Calculated properties

r2SCAN+rVV10 gives monoclinic HgBe2Te3 (space group Cc) a bulk modulus of 54 GPa.
DFT (r2SCAN) predicts that tetragonal CaPd2Si2 (space group I4/mmm) has a net magnetic moment of 0.00 μB per atom.
r2SCAN+rVV10 gives rhombohedral In2Mo3O12 (indium molybdate) (space group R-3c) a mean electron effective mass of 7.87 electron masses.
hybrid DFT (HSE06) predicts that orthorhombic Li2Ca2SiTe (space group Pmc2_1) has a computed band gap of 0.58 eV.
a fit to the RPA's screening (on r2SCAN's bands) predicts that trigonal Dy4Be3Al3As9 (space group P-3m1) has an inverse range of the screening of 1.20 Å⁻¹.
HSEsol gives tetragonal Na2Ba3H4SBr2 (space group I4/mmm) a computed least direct gap of 3.50 eV, a density of 3.95 g/cm³ and an energy above competing phases of 59 meV/atom.
r2SCAN+rVV10 gives B1 chromium mononitride a bulk modulus of 274 GPa. In experiments on CrN (Fm-3m), the bulk modulus is 257 GPa (powder, 300 K, synchrotron X-ray diffraction in a large-volume press).
DFT (r2SCAN) gives Ni2Ge (space group P4/nmm) a formation energy of -0.24 eV per atom. Experimentally, Ni2Ge (Pnma) has a formation enthalpy of -111 kJ/mol.
hybrid DFT (HSE06) gives rhombohedral Sc3AlO6 (space group R-3) a computed least direct gap of 6.34 eV.
r2SCAN+rVV10 predicts that SnS2 (space group R-3m) has a density of 4.34 g/cm³ and a cohesive energy of 3.73 eV/atom. Measurements on SnS2 (P-3m1) find a cohesive energy of 3.49 eV per atom (heats of formation). Measurements on SnS2 (α) find a density of 4.5 g/cm³.
DFT (r2SCAN) gives monoclinic ordered HgW0.5Mo0.5O4 (space group Pc) a volume of 14.1 Å³ per atom.
r2SCAN+rVV10 predicts that cubic Ca3CdS4 (space group Pm-3m) has a bulk modulus of 67 GPa.
hybrid DFT (HSE06) predicts that orthorhombic CdZn2S3 (space group Cmc2_1) has a computed band gap of 2.86 eV.
r2SCAN+rVV10 predicts that tetragonal ordered Na0.5Li0.5GaTe2 (space group I-4) has a net magnetic moment of 0.00 μB per atom.
DFT (r2SCAN) gives tetragonal PdAu4 (space group I4/m) a volume of 16.9 Å³ per atom.
hybrid DFT (HSE06) predicts that monoclinic SrInSnBr5 (space group P2_1/c) has a computed band gap of 3.58 eV.
a learned potential (on structures that it relaxed and DFT didn't) gives orthorhombic CaTiV2O7 (space group Pnma) (ion: Cu, by: interstitial, directions: 1) a migration barrier for interstitial Cu along the easiest path, by a learned potential of 0.68 eV.
DFT (r2SCAN) gives tetragonal CaYNi4Si4 (space group P4/mmm) a net magnetic moment of 0.00 μB per atom.
r2SCAN+rVV10 gives NaTa(BO3)2 (space group R-3) a density of 4.99 g/cm³, an energy above competing phases of 29 meV/atom and a cohesive energy of 6.68 eV/atom.
r2SCAN+rVV10 gives triclinic Cs4BiSbO5 (space group P-1) a net magnetic moment of 0.00 μB per atom.
r2SCAN+U gives rhombohedral ErY16Ni15O55F (space group R3m) (remark: 4f moments left out) a net magnetic moment of 0.00 μB per atom.
DFT (r2SCAN) predicts that rhombohedral AlCr2VO6 (space group R3) has a volume of 9.5 Å³ per atom.
DFT (r2SCAN) predicts that the (2 1 0) cubic CeIr2 surface (space group Fd-3m) has a surface energy of 1.92 J/m².
r2SCAN+rVV10 predicts that VO2F·H2O (space group P1) has a density of 2.84 g/cm³, an energy above competing phases of 13 meV/atom and a cohesive energy of 4.70 eV/atom.
DFT (r2SCAN) gives the (2 1 1) cubic ordered Mg0.25Zn0.75Te surface (space group P-43m) a surface energy of 0.48 J/m².
DFT (r2SCAN) predicts that Sc3In(AsO4)4 (space group P-4m2) has a volume of 11.7 Å³ per atom.
hybrid DFT (HSE06) gives orthorhombic Cs2CuBi (space group Cmcm) a computed least direct gap of 1.34 eV and a computed band gap with spin-orbit coupling of 1.15 eV.
G0W0@r2SCAN gives orthorhombic K2CdH4 (space group Pnma) a computed excess of the least direct gap over the band gap by G0W0, before the exciton of 0.03 eV.
r2SCAN+rVV10 gives trigonal Ca2SnTe3 (space group P-3m1) a formation energy of -1.34 eV per atom.
r2SCAN+U predicts that monoclinic Mg4W3O12(O2) (space group C2/c) has a volume of 11.2 Å³ per atom.
DFT (r2SCAN) gives monoclinic Zr4InN (space group P2/m) an energy of the cheapest swap of two unlike atoms of 0.93 eV.
r2SCAN+rVV10 gives tetragonal BaPaReN4 (space group P4/nmm) a surface energy of the lowest termination of the easiest face of 0.54 J/m².